Calculations on Cu in an interstitial position in monoclinic Mg5 N8 Re2 (space group Pm) with r2SCAN yield a total magnetic moment of the cell with one extra Cu atom relative to the pristine cell of 0.98 μ_B. Calculations on monoclinic Al1 Cu1 Mg2 Te4 (space group Pc) with HSE06 yield a calculated Eg (direct) of 2.59 eV. With r2SCAN, we obtain for tetragonal Ba3 Ru8 Sc10 (space group P4/mmm) (remark: the magnetic order is undecided) a largest atomic magnetic moment of 0.11 μ_B, a magnetic polarization J of 0.01 T and an abs(P(EF)) of 6 %. Calculations on a neutral Zn vacancy in ZnIn4As4Te (space group I-4) with r2SCAN yield a change in total supercell magnetisation on introducing a vacancy of 0.00 μ_B. With r²SCAN+rVV10, we obtain for monoclinic Ac4 Br1 O8 Sb1 Si2 (space group P2_1/m) a density of 7.53 g cm⁻³, a formation energy with respect to competing phases of 8 meV atom⁻¹ and a cohesive energy per atom of 6.53 eV atom⁻¹. Calculations on hexagonal Co3 Ge2 Sb1 (space group P6/mmm) with r2SCAN yield a shear modulus of elasticity of 114 GPa and a Young's modulus of 280 GPa. Calculations on rhombohedral Cr1 N18 O6 Zr15 (space group R3) (spin polarization neglected) with r2SCAN yield a calculated bandgap energy of 1.3 eV. With r2SCAN, we obtain for Ta2Co5Ir (space group P4/mmm) a density of 14.12 g cm⁻³, a cohesive energy per atom of 6.02 eV atom⁻¹ and a DOS(EF) of 0.482 per eV per atom. Calculations on a triclinic As2 Cs24 Sn7 Te23(201) slab (space group P1) with r2SCAN (remark: may be polar) yield an E_surf of 0.2 J/m2. Calculations on W2P (space group P21/m) with r2SCAN yield an atomic volume of 15 Å^3/atom. With HSE06 with spin-orbit coupling where it matters, at 300 K, we obtain for trigonal Nd4 O5 Te1 (space group P-3m1) (remark: without spin-orbit coupling) an electron density-of-states effective mass (HSE06) of 1.03 m₀. With r2SCAN, we obtain for rhombohedral Cs1 Er1 S2 (space group R-3m) (remark: 4f moments left out) a net magnetization of 0.0 μ_B/atom. Calculations on a tetragonal Cs1 La1 Rh4 Si4(001) slab (space group P4/mmm) with r2SCAN yield an E_surf of 0.3 J/m2. With band alignment (HSE06, as a correction to r²SCAN+U+rVV10), we obtain for the (100) surface of Mg3NiO4 (space group Pm-3m) (against: Si) (remark: from the mean of two faces 0.4 eV apart) a HSE06 electron injection barrier from silicon at the most stable face of 3.66 eV, a HSE06 hole injection barrier from silicon at the most stable surface of 0.30 eV and a min(CBO, VBO) vs. Si (HSE06) of 0.30 eV. Calculations on cubic K6 Mo2 O9 (space group Fm-3m) with r²SCANh yield a net magnetization of 0.0 μ_B/atom. In experiments on LaOI (P4/nmm), the optical gap is 4.82 eV (powder, diffuse reflectance edge). With r2SCAN, we obtain for rhombohedral LaOI (lanthanum oxide iodide) (space group R-3m) a calculated bandgap energy of 2.7 eV.